DFT results

crystal  symmetry  case  expt.  method  volume [Å³/atom]
ThTl2PbPo4  P2/m  -  -  r2SCAN+rVV10  38.2
PdSnTm  Pnma  -  -  PBE  21.8
AuBr₃Rb  C2/m  -  volume 33.93 Å³/atom (diffraction)  r2SCAN+rVV10  32.6
C₆N₆Ni₂Ru  P3̄1m  -  -  r²SCAN  12.9
Cr₂NRbTe₂  Pmm2  -  -  r2SCAN+rVV10  22.8
NaPb₃  P6₃/mmc  -  NaPb3 (Pm-3m): volume 29.13 Å³/atom (diffraction)  LDA  27.5
Ca₅Mn₄O₁₀  C2/m  -  -  r2SCAN+U  12.7
Na2AuTl  Cmcm  no spin  -  r²SCAN  24.9
MoO₅Tl₄  P31c  -  -  r²SCAN  25.8
Ba₅P₂Pb  C2/c  -  -  r2SCAN+rVV10  39.0
Ba₂O₆SrW  R3̄  -  -  HSEsol  15.3
Ir₄MgMn₂Zn  P4/mmm  -  -  r²SCAN  13.8
CsRbSe  P4/nmm  -  -  PBE  47.8
Ti4Ta3N7  R3  -  -  r²SCAN  10.0
KNbO3  Amm2  -  volume 12.94 Å³/atom (diffraction)  r2SCANh  12.9
CsNbO₃  C2/m  -  CsNbO3 (P21/c): volume 18.67 Å³/atom (diffraction)  r²SCAN  17.8